Simulation summary

| crystal | symmetry | system | expt. | method | calculated Eg^dir [eV] |
|---|---|---|---|---|---|
| ordered Ti0.5Zr0.5O2 | P-4m2, tetragonal | same cell size and shape as HfZrO4 | unstrained Ti0.5Zr0.5O2 (alloy, Pbcn): band gap = 3.65 eV (diffuse reflectance at room temperature) | r2SCAN | 2.608 |
| tetragonal lead(II) titanate | P4mm, tetragonal | -1.5% strain applied along the [110] axis | - | GW (G₀W₀@PBE) | 4.435 |
| K4TiSe4 | P-43m, cubic | - | - | PBE | 2.254 |
| ordered CdTe0.25S0.75 | P-43m, cubic | +0.8% strain applied along the [111] axis | - | HSE06 | 1.418 |
| ordered Sr0.5Ca0.5HfO3 | Imm2, orthorhombic | - | - | GW (G₀W₀@PBE) | 5.898 |
| ScH3O3 | P63/m, hexagonal | - | - | LAK | 5.062 |
| AsB3O6 | C2 | +2% uniaxial strain along [001] | - | GLLB-SC | 7.357 |
| CaAl2HfO6 | R32 | - | - | HSE06@PBE | 5.787 |
| indium oxide bromide | Pmmn, orthorhombic | +3% strain applied along the [010] axis | - | PBE+D3(BJ) | 2.078 |
| Na2HgO2 | I4/mmm, tetragonal | - | - | PBE | 1.823 |
| ordered Hf0.5Zr0.5SiO4 | I-4m2, tetragonal | - | - | PBEsol | 5.154 |
| zinc(II) fluoride | P3121, trigonal | - | ZnF2 (P42/mnm): band gap = 7.0 eV | GW (G₀W₀@PBE) | 7.532 |
| GeSi5 | I-4m2 | at 2 GPa | - | PBEsol | 0.454 |
| Ca3GeO | Pm-3m, cubic | same cell size and shape as Ca3PbO | Ca3GeO (Imma): optical gap = 0.8 eV (from a Tauc plot for a direct gap, at room temperature, by diffuse reflectance, on a pressed powder) | MS2 | 0.346 |
| SnSi5C6 | Cm, monoclinic | - | - | HSE06@PBE | 2.367 |
| chalcopyrite BeSnP2 | - | - | - | HSEsol | 1.596 |